Computed values

Crystal & Symmetry & Case & Theory & Remark & Result & experiment \\
\hline
AgCuS & Cmcm & - & HSE06 & - & theoretical smallest valence-to-conduction band gap at the same k-point 1.200 eV & AgCuS (room-temperature orthorhombic (beta), Cmc21): band gap = 0.9 eV (optical diffuse reflectance) \\
β-Y2Si2O7 & C2/m & -0.75% biaxial strain in the (100) plane & HSE06 & - & theoretical smallest valence-to-conduction band gap at the same k-point 6.592 eV & - \\
InGa$_{3}$Al$_{2}$Sb$_{6}$ & Pmm2 & - & r²SCAN+rVV10 & - & theoretical smallest valence-to-conduction band gap at the same k-point 0.517 eV & - \\
MgCa$_{3}$O$_{4}$ & Pmmm & - & LDA & - & theoretical smallest valence-to-conduction band gap at the same k-point 3.812 eV & - \\
Al$_{2}$O$_{3}$ & R3m & (0001) in-plane biaxial strain of +1.5% & r²SCAN & - & theoretical smallest valence-to-conduction band gap at the same k-point 4.790 eV & unstrained Al2O3 (sapphire, R-3c): band gap = 9.0 eV (300 K) \\
GeO$_{2}$ & C2/m & - & r²SCAN & - & theoretical smallest valence-to-conduction band gap at the same k-point 3.167 eV & GeO2 (rutile, P42/mnm): band gap = 4.6 eV (single crystal, spectroscopic ellipsometry) \\
ScIn2YN4 & C2/m & - & DD-r²SCANH & - & theoretical smallest valence-to-conduction band gap at the same k-point 3.183 eV & - \\
BaBi$_{2}$O$_{4}$ & C2/m & at 3 gigapascals & rVV10 & - & theoretical smallest valence-to-conduction band gap at the same k-point 2.225 eV & - \\
LuSc2In2N5 & Imm2 & - & PBEsol & - & theoretical smallest valence-to-conduction band gap at the same k-point 1.172 eV & - \\
InGaAl3Sb5 & R3m & - & AM05 & doubtful: the gap is so narrow that the bands may be crossed or inverted & theoretical smallest valence-to-conduction band gap at the same k-point 0.106 eV & - \\
Ga$_{4}$PAs$_{2}$Sb & I$\bar{4}$ & - & PBEsol0 & - & theoretical smallest valence-to-conduction band gap at the same k-point 1.725 eV & - \\
CsBrF$_{6}$ & R$\bar{3}$m & with the lattice vectors of CsClF$_{6}$ & PBEsol+D3(BJ) & - & theoretical smallest valence-to-conduction band gap at the same k-point 3.643 eV & - \\
ordered TiS$_{1.5}$Se$_{0.5}$ & Pm & - & HSE06 & doubtful & theoretical smallest valence-to-conduction band gap at the same k-point 0.466 eV & - \\
Rb5AgSOTe & P4mm & - & PBEsol & - & theoretical smallest valence-to-conduction band gap at the same k-point 1.580 eV & - \\
Na$_{2}$HgGeSe$_{4}$ & I$\bar{4}$2m & - & HSE06 & - & theoretical smallest valence-to-conduction band gap at the same k-point 2.076 eV & - \\
RbCsSc$_{2}$Se$_{4}$ & P$\bar{6}$m2 & - & GW (G0W0@PBEsol) & - & theoretical smallest valence-to-conduction band gap at the same k-point 3.377 eV & - \\
Ga2Si2O7 & C2/m & - & TM & - & theoretical smallest valence-to-conduction band gap at the same k-point 3.721 eV & - \\
CsKNa$_{2}$S$_{2}$ & P4mm & - & PBEsol+D3(BJ) & - & theoretical smallest valence-to-conduction band gap at the same k-point 2.303 eV & - \\
CdAl$_{4}$As$_{4}$S & R3m & (0001) in-plane biaxial strain of +1.5% & r²SCAN & - & theoretical smallest valence-to-conduction band gap at the same k-point 2.014 eV & - \\
ZnTeO$_{4}$ & P2/c & (010) in-plane biaxial strain of +2.4% & DD-PBE0+SOC & - & theoretical smallest valence-to-conduction band gap at the same k-point 3.430 eV & - \\
Lu$_{2}$TeSeH$_{2}$ & P$\bar{6}$m2 & - & HSE06 & - & theoretical smallest valence-to-conduction band gap at the same k-point 2.175 eV & - \\
RbHS & Cmcm & pressure: 3 GPa, input structure: Ama2 & HSE06 & - & theoretical smallest valence-to-conduction band gap at the same k-point 4.455 eV; relative enthalpy ΔH vs. the Cmcm polymorph 0.000 meV atom⁻¹ & - \\
In$_{2}$Al$_{2}$NSb$_{3}$ & Amm2 & - & HSE06 & - & theoretical smallest valence-to-conduction band gap at the same k-point 0.774 eV & - \\
ordered AlP$_{0.25}$As$_{0.75}$ & P$\bar{4}$m2 & - & PBEsol & - & theoretical smallest valence-to-conduction band gap at the same k-point 1.317 eV & - \\
Sn$_{2}$TiS$_{3}$Se$_{3}$ & P3m1 & - & HSE06+D3(BJ) & - & theoretical smallest valence-to-conduction band gap at the same k-point 1.203 eV & - \\
BeZnTe$_{2}$ & R3m & (0001) in-plane biaxial strain of +1.2% & r²SCAN0 & - & theoretical smallest valence-to-conduction band gap at the same k-point 3.890 eV & - \\
ZnIn2Se4 & P-42m & - & HSE06 & - & theoretical smallest valence-to-conduction band gap at the same k-point 1.822 eV; m$_{h}$* (harmonic average over directions) 0.356 m_0 & ZnIn2Se4 (alloy, I-42m): smallest direct gap = 1.82 eV \\
HgZn4STe4 & R3m & -0.5% uniaxial strain along [1-100] & r²SCAN50+SOC & - & theoretical smallest valence-to-conduction band gap at the same k-point 2.658 eV; E$_{strained}$ − E$_{unstrained}$ 0.136 meV atom⁻¹; tension-positive uniaxial stress -0.321 GPa & - \\
orpiment (As$_{2}$S$_{3}$) & P2$_{1}$/c & - & rVV10 & - & theoretical smallest valence-to-conduction band gap at the same k-point 1.882 eV & As2S3 (phase not stated): smallest direct gap = 2.9 eV (single crystal, 10 K, strong direct-transition edge, optical absorption) \\
MgCdHg$_{3}$S$_{5}$ & R3m & (10$\bar{1}$0) in-plane biaxial strain of -4.5% & HSE06 & - & theoretical smallest valence-to-conduction band gap at the same k-point 0.979 eV & - \\
rock-salt MgSe & Fm-3m & - & PBE0 & - & theoretical smallest valence-to-conduction band gap at the same k-point 4.221 eV & MgSe (zinc blende, F-43m): band gap = 4.05 eV (300 K) \\
Na3InI2Cl4 & P-1 & - & TASK & - & theoretical smallest valence-to-conduction band gap at the same k-point 3.411 eV & - \\